Simulation summary

Zn3TlPAs2 (P-6m2), +0.5% biaxial strain in the (0001) plane by DFT (r2SCAN) -> density of states within about 0.2 eV of the Fermi level 0.478 states/eV per atom, energy relative to the unstrained cell 0.462 meV/atom, mean in-plane stress, positive in tension 0.544 GPa
tetragonal HfRuCrN3 (I4mm) by DFT (LDA) -> magnetic moment 0.40 μB/atom
delafossite copper indium oxide, +2.25% biaxial strain in (0001), no Poisson relaxation by DFT (r2SCAN) -> lowest optical phonon at the zone centre (negative if imaginary) 126.9 cm⁻¹
Cu3PSe4 (Pmn21) by HSEsol -> theoretical band gap 1.07 eV [experimental value: band gap = 1.35 eV (optical band gap)]
orthorhombic PtNiSi2 (Pmc2_1) by PET-OMat-S (machine-learned potential) -> formation energy -0.57 eV/atom
orthorhombic PbSi3Ge4 (Pmm2) by DFT (r2SCAN) (remark: doubtful) -> density of states within about 0.2 eV of the Fermi level 0.027 states/eV per atom
Ga2S2Te (I41md), -1.2% biaxial strain in the (001) plane by DFT-PBEsol -> energy relative to the unstrained cell 1.709 meV/atom, mean in-plane stress, positive in tension -0.793 GPa
VTaAs2Br2, isolated sheet, +1% in-plane biaxial strain by DFT-PBEsol -> magnetic moment 0.18 μB/atom
monoclinic MnFe3 (C2/m) by DFT-PBE -> formation energy 0.19 eV/atom
trigonal HfZr2Se6 (P-3m1), at 2 GPa by DFT-PBE (remark: doubtful) -> density of states within about 0.2 eV of the Fermi level 0.392 states/eV per atom
Ti2SSe3, sheet by DFT-PBE -> mean distance to the nearest neighbour 2.486 Å, height between the outermost atoms 3.199 Å, lattice constant a 3.507 Å, lattice constant b 12.15 Å, mean distance from the Ti site to its 6 nearest neighbours 2.531 Å
monoclinic GeSi11 (Cm), -0.8% isotropic strain within the (001) plane by DFT (r2SCAN) -> lattice constant a 14.23 Å, lattice constant b 3.814 Å, lattice constant c 9.238 Å, density 2.630 g/cm³, mean distance to the nearest neighbour 2.344 Å, shortest distance from Si to its first shell of neighbours 2.336 Å
rhombohedral Cs2O (cesium monoxide) (R-3m), under uniaxial strain of +3% in the [1-100] direction by DFT-PBE -> lattice constant c 22.29 Å, density 3.920 g/cm³, mean distance to the nearest neighbour 2.879 Å, shortest distance from O to its first shell of neighbours 2.879 Å, longest distance from O to its first shell of neighbours 2.963 Å, mean transverse strain -0.770 % [experimental value: unstrained Cs2O (anti-CdCl2 type, R-3m): a = 4.25, c = 18.967 Å; unstrained Cs2O (hexagonal, R-3m): density = 4.65 g/cm³ (298 K)]
trigonal ordered Si0.5Ge2.5C (P3m1) by rev-vdW-DF2 -> density of states within about 0.4 eV of the Fermi level 0.306 states/eV per atom
orthorhombic NbMoO5 (Amm2) by DFT-PBE -> magnetic moment 0.09 μB/atom
monoclinic LiAgP2S6 (C2), -1% isotropic strain within the (010) plane by DFT-PBE (remark: doubtful) -> hole mass (harmonic mean over directions) 0.989 m_e
orthorhombic ScYAlN3 (Imm2) by r2SCAN+rVV10 -> theoretical band gap 0.95 eV
rhombohedral ordered Sn0.8Ge0.2S0.2Te0.8 (R3m), +2% isotropic strain within the (11-20) plane by DFT-PBE -> lattice constant a 4.435 Å, lattice constant c 56.30 Å, density 5.753 g/cm³, mean distance to the nearest neighbour 2.974 Å, shortest distance from S to its first shell of neighbours 2.818 Å, longest distance from S to its first shell of neighbours 3.307 Å
trigonal Ag2CuAl (P3m1), +1.6% [11-20] uniaxial strain, lateral dimensions fixed by PBE+D3 (remark: doubtful) -> mean Fermi velocity 9.241 10⁵ m/s
zinc-blende GaN (F-43m), +2.25% uniaxial strain along [111], other dimensions held by r2SCAN+D3(BJ) -> energy relative to the unstrained cell 7.163 meV/atom, uniaxial stress, positive in tension 9.245 GPa
monoclinic CuZr (Cm) by DFT-PBEsol (remark: doubtful) -> lattice constant c 5.381 Å, shortest distance from Zr to its first shell of neighbours 2.694 Å, longest distance from Zr to its first shell of neighbours 3.353 Å
CdZnTe2 (Pmm2), +1.5% biaxial strain in the (001) plane by bond-order (force field) -> volume 31.0 Å³/atom
trigonal ordered Al0.5In0.5GaO3 (P-3m1), +0.75% isotropic strain within the (10-10) plane by HSE06@PBE -> theoretical smallest direct gap 3.508 eV
orthorhombic GaAl2As3 (Imm2) by PET-MAD-S 1.6 (machine-learned potential) -> volume 22.9 Å³/atom